According to DFT-HSE06, lutetium copper oxide (Lu2CuO4) (I4/mmm, tetragonal) has a cell volume per atom of 11.8 A^3/atom.
At the PET-OMat-S (machine-learned potential) level, Hf2MnIn intermetallic (P4/mmm, tetragonal) (remark: without LO-TO splitting) shows a maximum zone-center phonon frequency (no LO-TO splitting) of 190 1/cm.
According to DFT-r2SCAN, InScPt2Ga2 (P-3m1) has a cell volume per atom of 17.4 A^3/atom.
At the MACE-MPA-0 (machine-learned potential) level, Mn4NiIr3 intermetallic (I4/mmm, tetragonal) (remark: without LO-TO splitting) shows a maximum zone-center phonon frequency (no LO-TO splitting) of 281 1/cm.
According to PET-OMat-S (machine-learned potential), Fe6InSi (P-6m2) has a lowest Γ-point phonon frequency excluding acoustic modes (imaginary reported as negative) of 107.9 1/cm.
At the DFT (LDA) level, C6H4ClAs3 (P-1, triclinic) (remark: doubtful) shows a harmonic mean of the directional hole effective masses of 0.628 m_0.
According to DFT-r2SCAN, rubidium tantalum niobium oxide (Rb2TaNbO6) (Imm2, orthorhombic) has an electron band mass of 0.56 m_0.
At the DFT-PBEsol level, BiNbO4 (P-1) (-1% biaxial strain in the (010) plane) shows an electron band mass of 0.94 m_0.
At the DFT-PBEsol level, hafnium iridium palladium silicide (Hf2IrPdSi2) (P21/c, monoclinic) shows a cell volume per atom of 15.6 A^3/atom.
According to PET-MAD-S 1.6+D3(BJ) (machine-learned potential), ordered WS0.75Se1.25 (Pm, monoclinic) (under biaxial strain of +0.8% in the (001) plane) has a cell volume per atom of 19.9 A^3/atom.
At the optPBE-vdW level, Nb3Co2Rh intermetallic (Cm, monoclinic) (at 6 GPa) shows a density of electronic states g(E) within roughly 0.4 eV on either side of the Fermi level of 1.097 states/eV per atom.
According to SevenNet-l3i5 (machine-learned potential), BaSrCa2Sb2O (I4mm, tetragonal) has a lowest Γ-point phonon frequency excluding acoustic modes (imaginary reported as negative) of 53.61 1/cm.
At the DFT-PBEsol level, Ta2W3Ti2 intermetallic (R-3m, rhombohedral) shows a lowest Γ-point phonon frequency excluding acoustic modes (imaginary reported as negative) of 98.74 1/cm.
At the MACE-MPA-0 (machine-learned potential) level, Re3HfS4Te4 (R3m, rhombohedral) shows a lowest Γ-point phonon frequency excluding acoustic modes (imaginary reported as negative) of 66.95 1/cm.
At the HSEsol level, SbP3 (R3, rhombohedral) shows an onset energy of strong light absorption (abs. coeff. 10/μm) of 1.542 eV, a reflectance R at λ = 589 nm of 48.05 %, an optical constant n at 589 nm of 4.932, an optical constant k at λ = 589 nm of 1.670, an optical constant n at 193 nm of 1.547 and an optical constant k at λ = 193 nm of 2.738.
According to SevenNet-0 (machine-learned potential), Mg2Au3Ag4 intermetallic (C2/m, monoclinic) (at 5 GPa) has a cell volume per atom of 17.2 A^3/atom.
At the DFT-r2SCAN level, 36H-silicon carbide (under biaxial strain of -2.25% in the (0001) plane) shows a cell volume per atom of 9.9 A^3/atom. Measurements on unstrained SiC (P3m1) find a volume of 10.33 Å³/atom (diffraction).
At the DFT-r2SCAN level, sodium tantalum selenide (Na3TaSe4) (I-42m, tetragonal) (at the lattice parameters of Na3TaS4) shows a calculated smallest valence-to-conduction band gap at the same k-point of 2.956 eV.
According to DFT-r2SCAN, Sn6In6P2N (C2/m) has a ρ of 6.644 g/cm³, a mean NN distance of 2.762 angstrom, a lattice parameter a of 6.353 angstrom, a unit-cell parameter b of 11.01 angstrom, a unit-cell parameter c of 10.56 angstrom and a lattice parameter β (conventional cell) of 90.00 °.
According to mBEEF, magnesium silver gallium selenide (MgAgGaSe3) (Cm, monoclinic) has a calculated band gap of 0.82 eV.
According to rev-vdW-DF2, rock salt lutetium bismuthide (Fm-3m, cubic) (-1.5% [001] uniaxial strain, lateral dimensions fixed) (remark: doubtful: the pseudopotential, basis or grid may have caused an error) has a lowest Γ-point phonon frequency excluding acoustic modes (imaginary reported as negative) of 116.5 1/cm.
At the PET-OMat-S (machine-learned potential) level, VCo4Ga3 intermetallic (P4/mmm, tetragonal) (remark: without LO-TO splitting) shows a maximum zone-center phonon frequency (no LO-TO splitting) of 272 1/cm.
At the DFT-PBEsol level, HfV intermetallic (Pm-3m, cubic) (moments at tetrahedral angles) shows a mean NN distance of 2.824 angstrom.
At the QSGW level, LaF3 (lanthanum trifluoride) (P63/mmc, hexagonal) (+1% uniaxial strain parallel to [0001]) shows a calculated smallest valence-to-conduction band gap at the same k-point of 12.81 eV and a median optical transition energy of 18.42 eV. Experiment gives unstrained LaF3 (P-3c1) a band gap of 9.7 eV.